DFT results

cubic perovskite TlMnCl3 [Pm-3m] by RPBE → isotropic modulus of rigidity 13.0 GPa, aggregate Young's modulus 33.7 GPa, ν (polycrystalline) 0.293, C11 42.3 GPa, C12 19.5 GPa, C13 19.5 GPa
PbFCl-type BaClF by SCAN → isotropic modulus of rigidity 22.2 GPa, aggregate Young's modulus 58.1 GPa, ν (polycrystalline) 0.306, C11 83.8 GPa, C12 29.4 GPa, C13 39.3 GPa; vs observed: C11 71.9 GPa (sound velocities), C12 28.2 GPa (sound velocities), C13 31.9 GPa (sound velocities)
cubic Laves phase LaAl2 [Fd-3m, cubic] by optB88-vdW → isotropic modulus of rigidity 43.7 GPa, aggregate Young's modulus 108 GPa, ν (polycrystalline) 0.234, C11 137 GPa, C12 32.8 GPa, C13 32.8 GPa; vs observed: C11 144 GPa
delta-MoN [P6_3mc, hexagonal] by revPBE → isotropic modulus of rigidity 203 GPa, aggregate Young's modulus 503 GPa, ν (polycrystalline) 0.238, C11 516 GPa, C12 176 GPa, C13 207 GPa; vs observed: shear modulus 190 GPa (ultrasonic sound velocities)
alpha-Sr by revPBE+D3 → isotropic modulus of rigidity 6.81 GPa, aggregate Young's modulus 17.1 GPa, ν (polycrystalline) 0.252, C11 14.0 GPa, C12 10.2 GPa, C13 10.2 GPa; vs observed: shear modulus 6.03 GPa (α (A1), 298 K), Young's modulus 15.7 GPa (α (A1), 298 K), Poisson's ratio 0.28 (α (A1), 298 K), C11 17 GPa (from measured phonon spectra), C12 12.04 GPa (from measured phonon spectra)
CsCl-type CsI [Pm-3m] by optB86b-vdW → isotropic modulus of rigidity 8.88 GPa, aggregate Young's modulus 22.0 GPa, ν (polycrystalline) 0.236, C11 26.1 GPa, C12 7.7 GPa, C13 7.7 GPa; vs observed: shear modulus 7.3 GPa (CsCl type), Young's modulus 18 GPa (cubic, 293 K, polycrystal average from single-crystal data), Poisson's ratio 0.255 (CsCl type, 286 K, Hill average from single-crystal constants, ultrasonic pulse), C11 24.5 GPa (single crystal, 293 K, ultrasonic), C12 6.61 GPa (CsCl type, single crystal, 298 K)
LiCaAlF6 (LiCAF) by r2SCAN0 → isotropic modulus of rigidity 40.6 GPa, aggregate Young's modulus 104 GPa, ν (polycrystalline) 0.276, C11 129 GPa, C12 47.4 GPa, C13 56.4 GPa; vs observed: Young's modulus 96 GPa
eulytine (Bi4Si3O12) by r2SCAN+D4 → isotropic modulus of rigidity 57.4 GPa, aggregate Young's modulus 135 GPa, ν (polycrystalline) 0.179, C11 152 GPa, C12 29.0 GPa, C13 29.0 GPa
PdCrO2 [R-3m] by B3LYP → isotropic modulus of rigidity 78.6 GPa, aggregate Young's modulus 206 GPa, ν (polycrystalline) 0.307, C11 256 GPa, C12 95.1 GPa, C13 116 GPa
C15 NbCr2 [Fd-3m, cubic] by r2SCAN+D4 → isotropic modulus of rigidity 63.9 GPa, aggregate Young's modulus 177 GPa, ν (polycrystalline) 0.381, C11 314 GPa, C12 212 GPa, C13 212 GPa; vs observed: shear modulus 81.7 GPa (experiment quoted from Thoma et al. 1997), Young's modulus 220 GPa (Laves), Poisson's ratio 0.34 (experiment quoted from Chu et al. 1995)
filled skutterudite PrRu4P12 by r²SCAN → isotropic modulus of rigidity 111 GPa, aggregate Young's modulus 275 GPa, ν (polycrystalline) 0.238, C11 319 GPa, C12 102 GPa, C13 102 GPa
Y3Ga5O12 [Ia-3d] by GGA-PBE → isotropic modulus of rigidity 79.9 GPa, aggregate Young's modulus 204 GPa, ν (polycrystalline) 0.278, C11 251 GPa, C12 105 GPa, C13 105 GPa; vs observed: shear modulus 92 GPa (garnet, single crystal, average from measured elastic constants, Brillouin scattering), Young's modulus 235 GPa (garnet, single crystal, average from measured elastic constants, Brillouin scattering), Poisson's ratio 0.28 (garnet, single crystal, average from measured elastic constants, Brillouin scattering), C11 290 GPa (garnet), C12 117.3 GPa (garnet, single crystal, 300 K)